Calculated properties

ordered PbHf0.5Zr0.5O3 [R3m, no. 160] (6 GPa) was studied in PBE, where its electron band mass equals 0.34 m₀.
Within PBE+U, CsKNiF4 [P4/mmm, no. 123] is found to have a magnetization M of 0.0 μB per atom.
ordered Ta0.4Nb0.6C [P-6m2, no. 187] was studied in vdW-DF-cx, where its N(E) within ~0.2 eV of EF equals 0.792 states/eV per atom.
Within PBE, La2MnCoSi2 [P-4m2, no. 115] (+1% (001) biaxial strain) is found to have a N(E) within ~0.2 eV of EF of 0.905 states/eV per atom, a degree of spin polarisation around EF of -26.72 %, a maximum local spin moment of 0.710 μ_B, an E_strained − E_unstrained of 1.761 meV/atom and an average in-plane normal stress (+ tensile, − compressive) of 1.474 GPa.
Within PBE+D3(BJ), hafnium trichloride (HfCl3) [P63/mcm, no. 193] is found to have a mean atomic volume of 26 Å³/atom.
SnMoS4 [P2/m, no. 10] was studied in rev-vdW-DF2, where its N(E) within ~0.2 eV of EF equals 0.389 states/eV per atom.
ordered SrHf0.5Ti0.5O3 [I4/m, no. 87] (ε_biax = -1.5% in the (001) plane, all other strains zero) was studied in PBEsol, where its average in-plane normal stress (+ tensile, − compressive) equals -6.051 GPa.
Experimentally, unstrained Na3PaF8 (I4/mmm) has a volume of 13.38 Å³/atom (100 K, diffraction). Within r2SCAN+rVV10, sodium octafluoroprotactinate(V) (Na3PaF8) [I4/mmm, no. 139] (uniaxial strain ∥ [001]: +1.2%) is found to have a mean atomic volume of 13 Å³/atom.
Within RPBE, Ni2GaAs [Pmc21, no. 26] (-1% (001) biaxial strain) is found to have a N(E) within ~0.2 eV of EF of 0.337 states/eV per atom.
BaPbZr2O6 [Amm2, no. 38] was studied in HSE06@PBE, where its calculated bandgap energy equals 5.2 eV.
Within MACE-MPA-0 (machine-learned potential), aluminum phosphate (AlPO4) [P21, no. 4] (-3% (010) biaxial strain) is found to have an E_strained − E_unstrained of 5.039 meV/atom and an average in-plane normal stress (+ tensile, − compressive) of -1.701 GPa.
zirconium diselenide (ZrSe2) [P21/c, no. 14] was studied in r2SCAN+D3(BJ), where its E_form equals -1.5 eV/atom.
RuNbN [P3m1, no. 156] was studied in MACE-MPA-0 (machine-learned potential) (remark: doubtful: it relaxed to a cell whose proportions differ from the given one's by over 8%), where its elastic stiffness coefficient c44 equals 61.32 GPa, its Poisson's ratio from the Hill-averaged bulk and shear moduli equals 0.414, its isotropic aggregate VP equals 5.315 km/s, its vt (polycrystal) equals 2.038 km/s and its θD^el equals 297.7 K.
Within PBE, KIn2CSb [P4mm, no. 99] is found to have a calculated bandgap energy of 0.0 eV.
ordered Zr0.375Hf0.625Si [Pmm2, no. 25] (2 GPa) was studied in vdW-DF, where its mean atomic volume equals 19 Å³/atom.
ordered In0.5Ga1.5O3 [R3, no. 146] (uniaxial strain ∥ [0001]: +1.2%) was studied in PBE, where its minimum optical phonon frequency ω_min at the Γ point (imaginary modes negative) equals 128.8 1/cm.